GW (G0W0@PBE) predicts that 3R-MoSe2 has a theoretical Eg of 1.16 eV. As measured, MoSe2 (3-layer polytype, R3m) has an optical gap of 1.51 eV (nanostructure, 2 layers, photoluminescence).
PBEsol+D3(BJ) gives ordered GaP0.5As0.5 (space group Cm, No. 8) a theoretical Eg of 0.74 eV. Experiment gives GaP0.5As0.5 (alloy, F-43m) a band gap of 2.0 eV (300 K).
WC predicts that 21R-SiC (space group R3m) has a theoretical Eg of 1.78 eV. As measured, it has a band gap of 2.86 eV (21R, exciton energy gap, at 4.2 or 6 K).
DFT (LDA) predicts that Cl1 Nb1 Sb1 (space group P3m1, No. 156) has a theoretical Eg of 0.00 eV.
DFT-PBEsol predicts that Al3 Ga1 In2 N6 (space group P31m, No. 157) has a theoretical Eg of 1.35 eV.
vdW-DF-cx predicts that Pt1 Se1 Sn1 (space group P213, No. 198) has a theoretical Eg of 0.38 eV.
GW (G0W0@PBE) gives ordered MoSe0.5Te1.5 (space group P3m1, No. 156) (-3% [0001] uniaxial strain) (remark: doubtful) a theoretical Eg of 0.79 eV.
DFT-PBEsol predicts that TiSi2O6 (space group C2) has a theoretical Eg of 4.34 eV.
HSEsol predicts that a sheet of V2O5 has a theoretical Eg of 2.91 eV.
PBE+D3 predicts that In3GaSe2S2 (space group P3m1) (+1.5% biaxial strain in the (0001) plane) has a theoretical Eg of 0.31 eV.
DFT-PBE gives H1 Mn1 Mo1 (space group P3m1, No. 156) a theoretical Eg of 0.00 eV.
DFT (LDA) predicts that ordered SnS1.25Se0.75 (space group Cm, No. 8) (-1.5% [010] uniaxial strain) has a theoretical Eg of 0.59 eV. Experiment gives unstrained SnS1.25Se0.75 (alloy, P-3m1) an optical gap of 1.71 eV (300 K, piezoreflectance).
DFT-PBE predicts that Al3 As2 In3 P1 Sb3 (space group Cm, No. 8) (pressure: 1 GPa) (remark: doubtful: the gap is so narrow that the bands may be crossed or inverted) has a theoretical Eg of 0.09 eV.
DFT-PBEsol gives BaAlSi (space group P-6m2) a theoretical Eg of 0.00 eV.
DFT-PBE gives pyrochlore Y2Hf2O7 (space group Fd-3m) (+1% uniaxial strain along [001]) a theoretical Eg of 3.16 eV.
LAK gives As2 Ca1 Ga2 (space group R-3m, No. 166) (lattice fixed to that of CaGa2Sb2) (remark: doubtful: the gap is so narrow that the bands may be crossed or inverted) a theoretical Eg of 0.13 eV.